Computed values

According to PBEsol, monoclinic Mo2 W3 (space group C2/m) has a lattice parameter a of 12.96 Å, a b of 4.457 Å, a length of lattice vector c of 2.722 Å, a volumetric mass density of 15.85 g/cm³, a mean NN distance of 2.721 Å and a β (conventional cell) of 98.03 deg.
According to PBEsol, gamma-Si3N4 (under 3 GPa pressure) has a lattice parameter a of 7.722 Å, a volumetric mass density of 4.047 g/cm³, a mean NN distance of 1.801 Å, a smallest first-neighbour distance of nitrogen of 1.771 Å, a distance from nitrogen to the furthest atom in its first coordination sphere of 1.875 Å and a ΔV/V_0 of -0.945 %. Measurements on Si3N4 (γ, Fd-3m) at ambient pressure find a = 7.8 Å (powder, X-ray diffraction). Measurements on Si3N4 (γ, spinel, Fd-3m) at ambient pressure find a density of 4.03 g/cm³.
According to r²SCAN+D3(BJ), monoclinic B3 Ga1 N4 (space group C2/m) has a lattice parameter a of 27.28 Å, a b of 2.616 Å, a length of lattice vector c of 4.476 Å, a volumetric mass density of 3.298 g/cm³, a mean NN distance of 1.507 Å and a β (conventional cell) of 94.22 deg.
At the r²SCAN level, tetragonal Hf1 O2 Pb1 S1 (space group P4/mmm) shows a lattice parameter a of 4.100 Å, a length of lattice vector c of 5.144 Å, a volumetric mass density of 8.637 g/cm³ and a mean NN distance of 2.324 Å.
At the PBEsol level, orthorhombic Nb1 P2 Ta1 (space group Imm2) (-0.5% [010] uniaxial strain) shows a lattice parameter a of 3.312 Å, a b of 3.304 Å, a length of lattice vector c of 11.31 Å, a volumetric mass density of 9.008 g/cm³, a mean NN distance of 2.512 Å and a smallest first-neighbour distance of phosphorus of 2.512 Å.
At the r²SCAN+D3(BJ) level, monoclinic Se (space group C2/m) shows a lattice parameter a of 6.847 Å, a b of 3.785 Å, a length of lattice vector c of 5.192 Å, a volumetric mass density of 5.851 g/cm³, a mean NN distance of 2.636 Å and a β (conventional cell) of 92.18 deg. Measurements on Se (hexagonal, P3121) find a density of 4.808 g/cm³ (299 K).
According to PBEsol, FeAlF5 (space group Immm) has a lattice parameter a of 3.563 Å, a b of 6.184 Å, a length of lattice vector c of 7.436 Å, a volumetric mass density of 3.605 g/cm³ and a mean NN distance of 1.817 Å. Experiment gives it a = 3.557, b = 6.203, c = 7.429 Å (diffraction, on the paper's own axes).
At the PBE level, orthorhombic O4 Ru1 W1 (space group Cmmm) (biaxial ε_∥ = -3%, (010) plane) shows a lattice parameter a of 6.613 Å, a b of 6.989 Å, a length of lattice vector c of 2.745 Å, a volumetric mass density of 9.132 g/cm³, a mean NN distance of 1.943 Å and a smallest first-neighbour distance of oxygen of 1.888 Å.
At the PBE level, CePtSi2 (space group Cmcm) (-0.5% biaxial strain in the (100) plane) shows a lattice parameter a of 4.292 Å, a b of 16.64 Å, a length of lattice vector c of 4.224 Å, a volumetric mass density of 8.615 g/cm³, a mean NN distance of 2.594 Å and a smallest first-neighbour distance of silicon of 2.403 Å. As measured, CePtSi2 (Cmcm) has a = 4.288, b = 16.718, c = 4.238 Å (diffraction, on the paper's own axes).
According to PBE, orthorhombic Ga1 Re3 (space group Cmcm) (under 6 GPa pressure) has a lattice parameter a of 2.814 Å, a b of 11.30 Å, a length of lattice vector c of 7.430 Å, a volumetric mass density of 17.67 g/cm³, a mean NN distance of 2.624 Å and an avg. NN distance at the Ga site (6 neighbors) of 2.637 Å.
At the PBE+D3(BJ) level, orthorhombic Mo2 Re1 S8 W1 (space group Pmm2) (+1.5% [001] uniaxial strain) shows a lattice parameter a of 3.128 Å, a b of 12.04 Å, a length of lattice vector c of 5.539 Å, a volumetric mass density of 6.512 g/cm³, a mean NN distance of 2.395 Å and a smallest first-neighbour distance of tungsten of 2.403 Å.
At the PBEsol level, hexagonal Cr1 Ge1 Nb1 (space group P-62m) (+3% [0001] uniaxial strain) shows a lattice parameter a of 6.623 Å, a length of lattice vector c of 3.423 Å, a volumetric mass density of 8.333 g/cm³, a mean NN distance of 2.504 Å, a smallest first-neighbour distance of chromium of 2.399 Å and a distance from chromium to the furthest atom in its first coordination sphere of 2.918 Å.
According to PBE, tetragonal Ga1 In1 N2 (space group P-4m2) (biaxial ε_∥ = -1%, (001) plane) has a lattice parameter a of 3.346 Å, a length of lattice vector c of 4.896 Å, a volumetric mass density of 6.438 g/cm³, a mean NN distance of 2.034 Å, a smallest first-neighbour distance of gallium of 1.992 Å and a distance from gallium to the furthest atom in its first coordination sphere of 1.992 Å.
At the PBE+U level, tetragonal As4 Cr4 Eu1 K1 (space group P4/mmm) shows a lattice parameter a of 4.107 Å and a length of lattice vector c of 12.79 Å.
According to PBE, Si5Ge3Sn2 (space group R3m) (-0.75% biaxial strain in the (0001) plane) has a lattice parameter a of 4.050 Å, a length of lattice vector c of 50.55 Å, a volumetric mass density of 4.133 g/cm³, a mean NN distance of 2.453 Å, a smallest first-neighbour distance of tin of 2.573 Å and a distance from tin to the furthest atom in its first coordination sphere of 2.622 Å.
According to r²SCAN, trigonal Al2 Ga4 N5 P1 (space group P3m1) has a lattice parameter a of 3.259 Å, a length of lattice vector c of 16.18 Å, a volumetric mass density of 4.842 g/cm³ and a mean NN distance of 1.956 Å.